Calculated properties

| Compound | Symmetry | System | Method | Remark | Result | observed |
|---|---|---|---|---|---|---|
| trigonal WMoS3Se | P3m1 | - | DFT-r2SCAN | - | calculated widest band gap in the vicinity of the Fermi level 0.849 eV; calculated energy separation between the highest filled and lowest empty states 0.849 eV | - |
| CsHSO4 | P21/c | F substituting for O (site 3 of 4), 1 in 16 | HSE06@PBE | - | calculated widest band gap in the vicinity of the Fermi level 2.913 eV; calculated energy separation between the highest filled and lowest empty states 2.817 eV; net spin magnetisation per cell 1 μB; maximum spin magnetic moment on a single atom 0.233 μB | - |
| cubic sodium selenoantimonate | - | substitutional arsenic on the selenium site, 1 in 16 | DFT-PBE | - | calculated widest band gap in the vicinity of the Fermi level 0.451 eV; calculated energy separation between the highest filled and lowest empty states 0.000 eV | - |
| α-cuprous aluminum tetrachloride | - | - | DFT-PBEsol | - | calculated widest band gap in the vicinity of the Fermi level 2.599 eV; calculated energy separation between the highest filled and lowest empty states 2.599 eV | optical gap = 4.3 eV (powder, diffuse reflectance edge) |
| hexagonal MoSSe | P-6m2 | - | HSE06@PBE | - | calculated widest band gap in the vicinity of the Fermi level 1.155 eV; calculated energy separation between the highest filled and lowest empty states 1.155 eV | MoSSe (P3m1): optical gap = 1.68 eV (film, 1 layer, photoluminescence) |
| LiNbO2 | P63/mmc | neutral H interstitial, under +1% of biaxial strain in the (0001) plane, 32-atom cell | DFT (LDA) | - | calculated widest band gap in the vicinity of the Fermi level 0.792 eV; calculated energy separation between the highest filled and lowest empty states 0.000 eV | - |
| Bi2Sb2S3Te3 | - | nanosheet | DFT-HSE06 | - | calculated widest band gap in the vicinity of the Fermi level 1.158 eV; calculated energy separation between the highest filled and lowest empty states 1.158 eV | - |
| orthorhombic Sn3SiO8 | Cmmm | - | HSEsol | - | calculated widest band gap in the vicinity of the Fermi level 2.983 eV; calculated energy separation between the highest filled and lowest empty states 2.983 eV | - |
| InAl3N4 | P3m1 | neutral Al vacancy (site 2 of 3), 32-atom cell | DFT-HSE06 | - | calculated widest band gap in the vicinity of the Fermi level 0.664 eV; calculated energy separation between the highest filled and lowest empty states 0.518 eV; net spin magnetisation per cell 3 μB; maximum spin magnetic moment on a single atom 0.562 μB | - |
| chalcopyrite zinc germanium phosphide | - | - | r²SCAN+D3(BJ)-ATM | - | calculated widest band gap in the vicinity of the Fermi level 1.432 eV; calculated energy separation between the highest filled and lowest empty states 1.432 eV | band gap = 2.0 eV (single crystal, absorption edge and electroreflectance) |
| CsKH2F4 | I422 | under +1.6% of biaxial strain in the (001) plane | HSE06@PBE | - | calculated widest band gap in the vicinity of the Fermi level 8.650 eV; calculated energy separation between the highest filled and lowest empty states 8.650 eV | - |
| cubic CsRbSCl6 | F-43m | - | HSE06@PBE | - | calculated widest band gap in the vicinity of the Fermi level 3.104 eV; calculated energy separation between the highest filled and lowest empty states 3.104 eV | - |
| W2Se3Te | P3m1 | neutral Se vacancy (site 3 of 3), 24-atom cell | r²SCAN+rVV10 | - | calculated widest band gap in the vicinity of the Fermi level 0.499 eV; calculated energy separation between the highest filled and lowest empty states 0.499 eV | - |
| trigonal BeCd3Zn2S6 | P3m1 | neutral zinc on the cadmium site (site 2 of 3), 36-atom cell | PBE0@PBE | - | calculated widest band gap in the vicinity of the Fermi level 3.194 eV; calculated energy separation between the highest filled and lowest empty states 3.194 eV | - |
| tetragonal MgZn2O3 | I-4m2 | under -2.4% of biaxial strain in the (001) plane | DFT-PBEsol | - | calculated widest band gap in the vicinity of the Fermi level 1.353 eV; calculated energy separation between the highest filled and lowest empty states 1.353 eV | MgZn2O3 (alloy, P63mc): band gap = 3.99 eV (film, optical transmission) |
| tetragonal HfZrSiGeO8 | I-4m2 | neutral oxygen-site vacancy (next to 1 Si), 36-atom cell | HSE06@PBE | - | calculated widest band gap in the vicinity of the Fermi level 3.703 eV; calculated energy separation between the highest filled and lowest empty states 3.703 eV | - |
| CsCl-type CsBr | Pm-3m | neutral Br interstitial, 32-atom cell | DFT-PBE | - | calculated widest band gap in the vicinity of the Fermi level 2.911 eV; calculated energy separation between the highest filled and lowest empty states 0.450 eV | undoped CsBr (CsCl type, Pm-3m): band gap = 7.3 eV (mostly low-temperature values) |
| triclinic CdZn5Te6 | P1 | - | DFT-PBEsol | - | calculated widest band gap in the vicinity of the Fermi level 1.015 eV; calculated energy separation between the highest filled and lowest empty states 1.015 eV | - |
| rutile tin dioxide | P42/mnm | neutral oxygen interstitial, 24-atom cell | PBE0@PBE | - | calculated widest band gap in the vicinity of the Fermi level 3.469 eV; calculated energy separation between the highest filled and lowest empty states 3.469 eV | SnO2 (P42/mnm): band gap = 3.7 eV (n-type) |
| rhombohedral TiSiC2 | R3m | neutral carbon on the titanium site, 64-atom cell | DFT-HSE06 | - | calculated widest band gap in the vicinity of the Fermi level 1.875 eV; calculated energy separation between the highest filled and lowest empty states 1.875 eV | - |
| PbBr2 | P63mc | neutral Br-on-Pb antisite, 24-atom cell | HSE06@PBE | - | calculated widest band gap in the vicinity of the Fermi level 2.080 eV; calculated energy separation between the highest filled and lowest empty states 0.757 eV; net spin magnetisation per cell 3 μB; maximum spin magnetic moment on a single atom 0.849 μB | undoped PbBr2 (Pnma): band gap = 4.1 eV (8 K, two-photon excitation spectroscopy) |
| Li2BiAsO6 | R3 | neutral Bi interstitial, 40-atom cell | DFT-PBE | - | calculated widest band gap in the vicinity of the Fermi level 1.909 eV; calculated energy separation between the highest filled and lowest empty states 0.233 eV | - |
| SiGe3O8 | Immm | - | HSE06@PBE | - | calculated widest band gap in the vicinity of the Fermi level 3.747 eV; calculated energy separation between the highest filled and lowest empty states 3.747 eV | - |
| monoclinic TaNbO5 | P2/m | substitutional nitrogen on the oxygen site (site 6 of 6), 10% N | DFT-HSE06 | doubtful: the moment doesn't fit the electron count, so bands are partly filled on this k-mesh | calculated widest band gap in the vicinity of the Fermi level 0.731 eV; calculated energy separation between the highest filled and lowest empty states 0.000 eV; net spin magnetisation per cell 0.500 μB; maximum spin magnetic moment on a single atom 0.305 μB | - |
| chalcopyrite CuGaSe2 | I-42d | As substituting for Se, under +1.2% of biaxial strain in the (001) plane, 25% As | PBEsol+U | - | calculated widest band gap in the vicinity of the Fermi level 0.475 eV; calculated energy separation between the highest filled and lowest empty states 0.000 eV | undoped CuGaSe2 (chalcopyrite, I-42d): band gap = 1.67 eV (direct) |
| trigonal In3AlGa2N6 | P31m | neutral gallium on the indium site, 36-atom cell | DFT (LDA) | - | calculated widest band gap in the vicinity of the Fermi level 0.781 eV; calculated energy separation between the highest filled and lowest empty states 0.781 eV | - |
| galena (lead sulfide) | Fm-3m | - | DFT-r2SCAN | - | calculated widest band gap in the vicinity of the Fermi level 0.553 eV; calculated energy separation between the highest filled and lowest empty states 0.553 eV | band gap = 0.41 eV (direct) |
| Sr2GaVO6 | Fm-3m | - | HSEsol | - | calculated widest band gap in the vicinity of the Fermi level 2.702 eV; calculated energy separation between the highest filled and lowest empty states 2.702 eV | - |
| tetragonal Cd2ZnTe3 | I-4m2 | substitutional gallium on the zinc site, 1 in 5 | DFT-PBEsol | - | calculated widest band gap in the vicinity of the Fermi level 0.507 eV; calculated energy separation between the highest filled and lowest empty states 0.000 eV | - |
| monoclinic Sc3InGa2N6 | Cm | substitutional lead on the indium site, 1 in 4 | DFT-PBEsol | - | calculated widest band gap in the vicinity of the Fermi level 1.013 eV; calculated energy separation between the highest filled and lowest empty states 0.000 eV | - |
| Rb2TeS | P3 | Bi substituting for Te (site 3 of 3), 1 in 9 | HSEsol | doubtful | calculated widest band gap in the vicinity of the Fermi level 0.811 eV | - |
| wurtzite CdS | P63mc | Li substituting for Cd, 1 in 18 | PBE+D3(BJ) | - | calculated widest band gap in the vicinity of the Fermi level 1.407 eV; calculated energy separation between the highest filled and lowest empty states 0.000 eV | undoped CdS (P63mc): band gap = 2.42 eV |